DFT results

Task: estimate the r2SCAN+U result for CoAlTeO6 (C2/c).
Answer: largest on-site spin moment (sphere-integrated) 3.08 μB, mean spin-splitting energy over the uppermost 1 eV of the occupied bands 0.035 eV, avg. spin splitting (CBM to CBM + 1 eV) 0.029 eV and energy of the lowest competing magnetic order relative to the lowest altermagnetic order 9.7 meV per magnetic atom

Q: What does r2SCAN meta-GGA give for NiPd5P (P4/mmm)?
A: The largest on-site spin moment (sphere-integrated) is 1.36 μB.

Task: estimate the r2SCAN+U result for stringhamite (CaCuSiO4·H2O).
Answer: largest on-site spin moment (sphere-integrated) 0.70 μB and energy of the lowest competing magnetic order relative to the lowest altermagnetic order -1.2 meV per magnetic atom

Q: What does r2SCAN+U give for NaUSiO5 (C2/c)?
A: The largest on-site spin moment (sphere-integrated) is 0.89 μB, the mean spin-splitting energy over the uppermost 1 eV of the occupied bands is 0.001 eV, the avg. spin splitting (CBM to CBM + 1 eV) is 0.022 eV and the energy of the lowest competing magnetic order relative to the lowest altermagnetic order is -0.1 meV per magnetic atom.

Q: What does r2SCAN+U give for Sr2CdPuO6 (P21/c)?
A: The largest on-site spin moment (sphere-integrated) is 2.13 μB and the energy of the lowest competing magnetic order relative to the lowest altermagnetic order is -1.0 meV per magnetic atom.

Q: What does r2SCAN meta-GGA give for FeRh2Zn (P4/mmm)?
A: The largest on-site spin moment (sphere-integrated) is 3.46 μB.

Task: estimate the r2SCAN+rVV10 result for TlAuPaTe3 (P2_1/m).
Answer: largest on-site spin moment (sphere-integrated) 1.04 μB

Task: estimate the r2SCAN meta-GGA result for CsCl-type YbPd.
Answer: largest on-site spin moment (sphere-integrated) 0.33 μB

Q: What does r2SCAN meta-GGA give for MgTi5Pd6 (Immm)?
A: The largest on-site spin moment (sphere-integrated) is 0.80 μB.

Task: estimate the r2SCAN meta-GGA result for RbLiNp2S4 (Cmcm).
Answer: largest on-site spin moment (sphere-integrated) 3.66 μB, mean spin-splitting energy over the uppermost 1 eV of the occupied bands 0.001 eV, avg. spin splitting (CBM to CBM + 1 eV) 0.003 eV and energy of the lowest competing magnetic order relative to the lowest altermagnetic order -1.9 meV per magnetic atom

Q: What does r2SCAN meta-GGA give for Ni2Pt6B (Fm-3m)?
A: The largest on-site spin moment (sphere-integrated) is 1.18 μB.

Q: What does r2SCAN meta-GGA give for AgPd2F6 (P4_2/mnm)?
A: The largest on-site spin moment (sphere-integrated) is 1.24 μB.

Task: estimate the r2SCAN meta-GGA result for Fe5Sn7 (I4mm).
Answer: largest on-site spin moment (sphere-integrated) 2.64 μB

Q: What does r2SCAN+rVV10 give for UOBr (R-3m)?
A: The largest on-site spin moment (sphere-integrated) is 2.15 μB.

Q: What does r2SCAN meta-GGA give for LiY2OsO6 (P2_1/c)?
A: The largest on-site spin moment (sphere-integrated) is 1.35 μB and the energy of the lowest competing magnetic order relative to the lowest altermagnetic order is -0.4 meV per magnetic atom.

Task: estimate the r2SCAN+U+rVV10 result for KAgCrCl6 (C2).
Answer: largest on-site spin moment (sphere-integrated) 2.69 μB

Task: estimate the r2SCAN meta-GGA result for BaVS3 (Cmc2_1).
Answer: largest on-site spin moment (sphere-integrated) 0.89 μB and energy of the lowest competing magnetic order relative to the lowest altermagnetic order -29 meV per magnetic atom

When MnF2 (rutile, P42/mnm) is measured, the ordered moment is 5 μB (for Mn).
Task: estimate the r2SCAN+U result for cotunnite-type MnF2 (Pnma).
Answer: largest on-site spin moment (sphere-integrated) 4.32 μB, mean spin-splitting energy over the uppermost 1 eV of the occupied bands 0.009 eV, avg. spin splitting (CBM to CBM + 1 eV) 0.009 eV and energy of the lowest competing magnetic order relative to the lowest altermagnetic order 1.2 meV per magnetic atom

Experimentally, LiCoPO4 (Pnma) has an ordered moment of 3.54 μB (for Co, at a low temperature, by neutron diffraction, on a single crystal).
Q: What does r2SCAN+U give for LiCoPO4 (C2/c)?
A: The largest on-site spin moment (sphere-integrated) is 2.62 μB and the energy of the lowest competing magnetic order relative to the lowest altermagnetic order is -1.8 meV per magnetic atom.

Task: estimate the r2SCAN meta-GGA result for AgCrTiS4 (P2/m).
Answer: largest on-site spin moment (sphere-integrated) 2.71 μB

Q: What does r2SCAN meta-GGA give for CrAlGe (P3_212)?
A: The largest on-site spin moment (sphere-integrated) is 2.75 μB.

Q: What does r2SCAN meta-GGA give for Nb2Co2Au (P4/mbm)?
A: The largest on-site spin moment (sphere-integrated) is 1.09 μB, the mean spin-splitting energy over the uppermost 1 eV of the occupied bands is 0.078 eV, the avg. spin splitting (CBM to CBM + 1 eV) is 0.076 eV, the max. current spin polarization P_max is 19 % and the energy of the lowest competing magnetic order relative to the lowest altermagnetic order is 11 meV per magnetic atom.

Q: What does r2SCAN+U+rVV10 give for CsKFe2Br8 (P-1)?
A: The largest on-site spin moment (sphere-integrated) is 3.89 μB.

Task: estimate the r2SCAN+rVV10 result for CrHf3Te8 (R-3m).
Answer: largest on-site spin moment (sphere-integrated) 3.10 μB

Task: estimate the r2SCAN+U result for VP2O6 (C2/c).
Answer: largest on-site spin moment (sphere-integrated) 2.24 μB

Task: estimate the r2SCAN meta-GGA result for Mn3Ni4Sn (R-3m).
Answer: largest on-site spin moment (sphere-integrated) 3.76 μB

Q: What does r2SCAN+rVV10 give for Tl2SrNpSe4 (P2/m)?
A: The largest on-site spin moment (sphere-integrated) is 3.09 μB.

Q: What does r2SCAN meta-GGA give for Ce3Cu4Sn4 (Immm)?
A: The largest on-site spin moment (sphere-integrated) is 0.97 μB.

Task: estimate the r2SCAN meta-GGA result for Ca2AgIrO6 (P1).
Answer: largest on-site spin moment (sphere-integrated) 0.93 μB

Q: What does r2SCAN+U give for Rb2NpBr2Cl4 (I4/mmm)?
A: The largest on-site spin moment (sphere-integrated) is 2.88 μB.

Task: estimate the r2SCAN meta-GGA result for FeGa2Se4 (I-4).
Answer: largest on-site spin moment (sphere-integrated) 3.35 μB

Task: estimate the r2SCAN meta-GGA result for CeCr4Al8 (I4/mmm).
Answer: largest on-site spin moment (sphere-integrated) 2.95 μB